DFT results

In experiments on ScPd3 (Pm-3m), a = 3.969 Å (diffraction). We ran GGA-PBEsol on L12 ScPd3 (No. 221) and found that its crystallographic density D_x is 9.864 g/cc, its avg. NN distance r_NN is 2.788 Å, its a-axis lattice constant is 3.943 Å and its ⟨d⟩ from the Pd site to its 12 NNs is 2.788 Å.
We ran rev-vdW-DF2 on Sr3P2As4Cl4 (No. 156) and found that its crystallographic density D_x is 3.856 g/cc, its avg. NN distance r_NN is 2.559 Å, its a-axis lattice constant is 6.213 Å, its cell parameter along the c axis is 9.872 Å and its first-shell ⟨d⟩ at the Sr site is 2.999 Å.
When InAlPBi (No. 6) is calculated with DFT-LDA, the crystallographic density D_x is 5.741 g/cc, the avg. NN distance r_NN is 2.526 Å, the a-axis lattice constant is 7.426 Å, the cell parameter along the b axis is 4.258 Å, the cell parameter along the c axis is 7.433 Å and the lattice parameter β (conventional cell) is 110.0 °.
We ran GGA-PBE on Na2HfWO6 (No. 5) and found that its crystallographic density D_x is 5.936 g/cc, its avg. NN distance r_NN is 2.038 Å, its a-axis lattice constant is 5.248 Å, its cell parameter along the b axis is 9.770 Å, its cell parameter along the c axis is 5.630 Å and its lattice parameter β (conventional cell) is 102.2 °.
Experimentally, unstrained CdTe (F-43m) has a density of 5.84 g/cm³. We ran GGA-PBE on cubic CdTe (-1.2% equibiaxial strain in (001)) and found that its crystallographic density D_x is 5.545 g/cc, its avg. NN distance r_NN is 2.858 Å, its distance from cadmium to the closest atom in its first coordination shell is 2.858 Å, its longest Cd–X distance (X = first-shell neighbor) is 2.858 Å and its strain perpendicular to the (001) plane is 1.537 %.
In the lab, RuAl (Pm-3m) shows a density of 7.87 g/cm³ (CsCl type (B2), theoretical density) and a = 2.992 Å (diffraction). When B2 RuAl is calculated with GGA-PBEsol, the crystallographic density D_x is 8.073 g/cc, the avg. NN distance r_NN is 2.577 Å, the a-axis lattice constant is 2.975 Å and the ⟨d⟩ from the Ru site to its 8 NNs is 2.577 Å.
We ran r²SCAN+D3(BJ) on CuSe2NbO7 (No. 63) and found that its crystallographic density D_x is 4.895 g/cc, its avg. NN distance r_NN is 1.800 Å, its a-axis lattice constant is 10.82 Å, its cell parameter along the b axis is 7.437 Å, its cell parameter along the c axis is 7.186 Å and its ⟨d⟩ from the Cu site to its 4 NNs is 2.236 Å.
We ran GGA-PBE on HfVN2 (No. 59) and found that its crystallographic density D_x is 10.47 g/cc, its avg. NN distance r_NN is 2.146 Å, its a-axis lattice constant is 2.993 Å, its cell parameter along the b axis is 5.333 Å, its cell parameter along the c axis is 5.115 Å and its ⟨d⟩ from the V site to its 6 NNs is 2.124 Å.
When Ag2In3 (No. 12) (P = 2 GPa) is calculated with GGA-PBEsol, the crystallographic density D_x is 9.085 g/cc and the volume change is -2.973 %.
We ran GGA-PBE on ordered CdS0.5Se0.5 (No. 123) and found that its crystallographic density D_x is 6.248 g/cc, its avg. NN distance r_NN is 2.815 Å, its a-axis lattice constant is 3.981 Å, its cell parameter along the c axis is 5.633 Å and its ⟨d⟩ from the Cd site to its 6 NNs is 2.815 Å.
When unstrained Mg2Pb (antifluorite, Fm-3m) is measured, the density is 5.1 g/cm³. We ran GGA-PBEsol on Mg2Pb (No. 225) (under uniaxial strain of +1% in the [110] direction) and found that its crystallographic density D_x is 5.311 g/cc, its avg. NN distance r_NN is 2.955 Å, its distance from magnesium to the closest atom in its first coordination shell is 2.955 Å, its longest Mg–X distance (X = first-shell neighbor) is 2.969 Å and its mean transverse strain ε_trans is -0.271 %.
We ran GGA-PBEsol on CuSn3 (No. 123) and found that its crystallographic density D_x is 7.860 g/cc, its avg. NN distance r_NN is 2.943 Å, its a-axis lattice constant is 3.221 Å, its cell parameter along the c axis is 8.548 Å and its ⟨d⟩ from the Sn site to its 12 NNs is 3.230 Å.
Experiment gives Ni3Ta (I4/mmm) a = 3.627, c = 7.455 Å (diffraction). When D022 Ni3Ta (No. 139) is calculated with GGA-PBEsol, the crystallographic density D_x is 12.45 g/cc, the avg. NN distance r_NN is 2.537 Å, the a-axis lattice constant is 3.588 Å, the cell parameter along the c axis is 7.399 Å and the ⟨d⟩ from the Ta site to its 12 NNs is 2.563 Å.
We ran GGA-PBE on Al3Ga3As4Bi2 (Cm) and found that its crystallographic density D_x is 5.258 g/cc, its avg. NN distance r_NN is 2.531 Å, its a-axis lattice constant is 7.313 Å, its cell parameter along the b axis is 12.65 Å, its cell parameter along the c axis is 7.310 Å and its lattice parameter β (conventional cell) is 109.8 °.
We ran GGA-PBEsol on Ag6GeWS8 (No. 6) and found that its crystallographic density D_x is 5.511 g/cc, its avg. NN distance r_NN is 2.312 Å, its a-axis lattice constant is 6.621 Å, its cell parameter along the b axis is 7.738 Å, its cell parameter along the c axis is 6.823 Å and its lattice parameter β (conventional cell) is 90.78 °.
We ran GGA-PBEsol on MgInTe2I (No. 10) and found that its crystallographic density D_x is 5.393 g/cc, its avg. NN distance r_NN is 2.865 Å, its a-axis lattice constant is 4.409 Å, its cell parameter along the b axis is 4.145 Å, its cell parameter along the c axis is 8.923 Å and its lattice parameter β (conventional cell) is 100.2 °.